First-principles data

Pd3Si [Pnma, #62] was studied in optB88-vdW, where its lattice constant a equals 5.827 Å, its lattice constant b equals 7.629 Å and its lattice constant c equals 5.355 Å. In the lab, it shows a = 5.735, b = 7.555, c = 5.26 Å (diffraction, on the paper's own axes).
C14 YOs2 [P6_3/mmc, #194] was studied in revPBE, where its lattice constant a equals 5.335 Å and its lattice constant c equals 8.911 Å. In the lab, it shows a = 5.303, c = 8.786 Å (MgZn2 type).
Within revPBE, Ba4Ru3O10 [Cmce, #64] is found to have a lattice constant a of 5.858 Å, a lattice constant b of 13.395 Å and a lattice constant c of 13.386 Å. Experimentally, Ba4Ru3O10 (Cmce) has a = 5.774 Å (single crystal, 300 K, single-crystal X-ray diffraction, on the paper's own axes).
Within rVV10, α-tantalum is found to have a lattice constant a of 3.339 Å. In experiments on it, a = 3.3 Å (bcc, bulk).
delafossite silver indium oxide was studied in HSEsol, where its lattice constant a equals 3.260 Å and its lattice constant c equals 18.703 Å. Experimentally, it has a = 3.277, c = 18.887 Å (3-layer polytype, powder XRD).
CoPt3 [Pm-3m] was studied in r2SCAN+rVV10, where its lattice constant a equals 3.856 Å. When CoPt3 (Pm-3m) is measured, a = 3.831 Å (Cu3Au (L1_2) type, ordered at 700 C).
D022 VPt3 [I4/mmm, #139] was studied in vdW-DF2, where its lattice constant a equals 4.004 Å and its lattice constant c equals 8.204 Å. Measurements on it find a = 3.839, c = 7.796 Å (diffraction).
Within GGA-PBEsol, NaB15 [Imma, #74] is found to have a lattice constant a of 5.815 Å, a lattice constant b of 10.262 Å and a lattice constant c of 8.363 Å. When NaB15 (Imma) is measured, a = 5.847, b = 10.298, c = 8.415 Å (diffraction, on the paper's own axes).
Within revPBE, D022 NbAl3 [I4/mmm] is found to have a lattice constant a of 3.870 Å and a lattice constant c of 8.671 Å. In experiments on it, a = 3.848, c = 8.615 Å (tetragonal).
Bi12GeO20 [I23, #197] was studied in HSE, where its lattice constant a equals 10.214 Å. In the lab, it shows a = 10.146 Å (body-centred cubic).
cesium silver bismuth chloride double perovskite was studied in B3LYP, where its lattice constant a equals 11.095 Å. Experimentally, it has a = 10.793 Å (cubic double perovskite, single crystal, 298 K, single-crystal X-ray diffraction).
Within rev-vdW-DF2, K3Cu3Th2S7 [Cmcm, #63] is found to have a lattice constant a of 4.041 Å, a lattice constant b of 14.013 Å and a lattice constant c of 24.588 Å.
Within HSE, LuCd4O(BO3)3 [Cm, #8] is found to have a lattice constant a of 7.923 Å, a lattice constant b of 15.750 Å, a lattice constant c of 3.460 Å and a cell angle β of 99.99 degrees.
Within OFR2, NaCl-type hafnium carbide is found to have a lattice constant a of 4.632 Å. In experiments on HfC (Fm-3m), a = 4.638 Å.
Na2CdGe2S6 [Cc, #9] was studied in r2SCAN+rVV10, where its lattice constant a equals 7.239 Å, its lattice constant b equals 12.622 Å, its lattice constant c equals 11.560 Å and its cell angle β equals 98.57 degrees.
Lu5Ge3 [P6_3/mcm, #193] was studied in OFR2, where its lattice constant a equals 8.192 Å and its lattice constant c equals 6.142 Å. In experiments on it, a = 8.24, c = 6.17 Å (hexagonal).
Within revPBE+D3, NaSb [P2_1/c, #14] is found to have a lattice constant a of 6.465 Å, a lattice constant b of 6.256 Å, a lattice constant c of 11.949 Å and a cell angle β of 115.30 degrees. When it is measured, a = 6.8, b = 6.34, c = 12.48 Å (experimental cell quoted from Crystal Structures 1, on the paper's own axes).
empressite (AgTe) was studied in MS2, where its lattice constant a equals 19.833 Å, its lattice constant b equals 8.823 Å and its lattice constant c equals 4.539 Å. In experiments on it, a = 20.1, b = 8.882, c = 4.614 Å (diffraction, on the paper's own axes).
demicheleite-(I) (BiSI) [Pnma] was studied in r2SCAN+rVV10, where its lattice constant a equals 8.578 Å, its lattice constant b equals 4.174 Å and its lattice constant c equals 10.357 Å. Experiment gives it a = 8.516, b = 4.176, c = 10.264 Å (powder, 300 K, synchrotron XRD, on the paper's own axes).
Cs2CdGe3Se8 [P2_12_12_1, #19] was studied in r2SCAN+rVV10, where its lattice constant a equals 7.716 Å, its lattice constant b equals 12.597 Å and its lattice constant c equals 17.847 Å. Experimentally, it has a = 7.705, b = 12.682, c = 17.821 Å (293 K, diffraction, on the paper's own axes).
rocksalt cesium hydride was studied in AM05, where its lattice constant a equals 6.399 Å. Measurements on CsH (Fm-3m) find a = 6.38 Å (NaCl type (B1)).
orthorhombic tin selenide [Pnma, #62] was studied in PBE0, where its lattice constant a equals 11.681 Å, its lattice constant b equals 4.134 Å and its lattice constant c equals 4.635 Å. As measured, it has a = 11.48, b = 4.15, c = 4.43 Å (orthorhombic Pnma layered, ceramic, 300 K, Pnma setting, XRD, on the paper's own axes).
Tl2Te3 [Cc] was studied in rVV10, where its lattice constant a equals 12.123 Å, its lattice constant b equals 6.873 Å, its lattice constant c equals 10.452 Å and its cell angle β equals 122.55 degrees.
Within PBE+D3, MoSi2-type Hf2Cu [I4/mmm, #139] is found to have a lattice constant a of 3.145 Å and a lattice constant c of 11.053 Å. Experiment gives Hf2Cu (I4/mmm) a = 3.164, c = 11.153 Å (C11b).